Rb₂GeF₄Br₂ (I4/mmm, tetragonal), +2.25% biaxial strain in the (100) plane | B3PW91 | calculated band gap 5.66 eV
ordered Hg₀.₇₅Zn₀.₂₅Se (I4̄2m, tetragonal) | HSE06 hybrid DFT | volume 27.7 Å³ per atom
ScCu₄Au (F4̄3m, cubic), on the lattice of ScNi4Au | r2SCAN meta-GGA | density of states within about 0.2 eV of the Fermi level 0.543 states/eV per atom
Ga₂Al₄N₃As₃ (Cm, monoclinic), -0.8% uniaxial strain along [100] | DFT (PBEsol) (remark: without LO-TO splitting) | highest zone-center phonon frequency 678 cm⁻¹
Ga₂Al₂N₃P (Cmm2, orthorhombic) | SCAN (remark: doubtful) | hole mass (harmonic mean over directions) 0.386 m_e
B2Cl3I3 (Pm) | evGW0@r2SCAN | calculated band gap 6.16 eV
SnMoS₂Se₂ (P6̄m2, hexagonal) | r2SCAN+rVV10 | density 5.614 g/cm³ | mean distance to the nearest neighbour 2.564 Å | lattice constant a 3.448 Å | lattice constant c 12.55 Å | mean distance from the Sn site to its 6 nearest neighbours 2.566 Å
Li₂NaTaS₄ (P4̄2m, tetragonal) | DFT (PBEsol) | calculated band gap 3.10 eV
K₂PdH₆ (Fm3̄m, cubic) | DFT (PBEsol) (remark: doubtful) | hole mass (harmonic mean over directions) 2.558 m_e
Li₂AuInCl₆ (R3, rhombohedral) | MACE-MPA-0 (machine-learned potential) | elastic constant C11 38.86 GPa | elastic constant C12 21.21 GPa | elastic constant C13 4.18 GPa | elastic constant C33 11.51 GPa | elastic constant C44 0.30 GPa
Mn₂AlB₂ MAB phase | DFT (PBEsol) | formation energy -0.53 eV per atom
MgGaAlO₄ (Imma, orthorhombic), on the lattice of MgInAlO4 | r2SCAN+D3(BJ) | calculated smallest direct gap 3.880 eV
Heusler TiRu₂Sn | SevenNet-l3i5 (machine-learned potential) (remark: without LO-TO splitting) | highest zone-center phonon frequency 207 cm⁻¹
RbNaLi2S2 (P4mm) | r2SCAN meta-GGA (remark: doubtful) | hole mass (harmonic mean over directions) 1.151 m_e
V₁₀AgAu (C2/m, monoclinic) | MACE-MPA-0 (machine-learned potential) | lowest optical phonon at the zone centre (negative if imaginary) 36.66 cm⁻¹
NaLiCdTiO₄ (I4̄, tetragonal) | PBEsol+U | mean electronic relative permittivity 3.580 | long-wavelength refractive index (mean over directions) 1.892 | birefringence (extraordinary less ordinary index) 0.061
SrLaAu₂P₂ (P3̄m1, trigonal) | PET-OMAD-S (machine-learned potential) | volume 22.2 Å³ per atom
Ca₂RhLiN (P4/mmm, tetragonal) | DFT (PBEsol) | density of states within about 0.2 eV of the Fermi level 0.507 states/eV per atom | shear modulus (Hill average) 39.74 GPa | Young's modulus (Hill average) 100.2 GPa | elastic constant C11 115.7 GPa | elastic constant C12 11.60 GPa | elastic constant C13 39.90 GPa
WC-type TaN, -1.5% biaxial strain in the (10-10) plane | r2SCAN meta-GGA | lattice constant c 2.841 Å | density 15.37 g/cm³ | mean distance to the nearest neighbour 2.201 Å | shortest distance from Ta to its first shell of neighbours 2.201 Å | longest distance from Ta to its first shell of neighbours 2.220 Å | strain normal to the (10-10) plane 0.816 % [experiment: unstrained TaN (P-6m2): a = 2.934, c = 2.883 Å (powder XRD refinement); unstrained TaN (ε, hexagonal, P-62m): density = 13800 kg/m³]
TeAsBr (P6₃mc, hexagonal), on the lattice of TeAsCl | DFT-LDA (remark: without LO-TO splitting) | highest zone-center phonon frequency 252 cm⁻¹
Rb₃K₃Hg₃Te₂Se (Imm2, orthorhombic) | r2SCAN meta-GGA | mean distance from Se to its 8 nearest neighbours 3.493 Å
Ag3InGa2Te6 (C2) | SevenNet-0 (machine-learned potential) | formation energy -0.30 eV per atom
HfZr₂SiO₈ (I4̄2m, tetragonal), at 15 GPa | DFT (PBEsol) | static dielectric constant 20.2
Hf2TiC3 (I4/mmm) | PET-OMAD-S (machine-learned potential) | elastic constant C44 138.3 GPa | Poisson's ratio (Hill average) 0.211 | longitudinal speed of sound in a polycrystal 6.543 km/s | transverse speed of sound in a polycrystal 3.958 km/s | elastic Debye temperature 576.2 K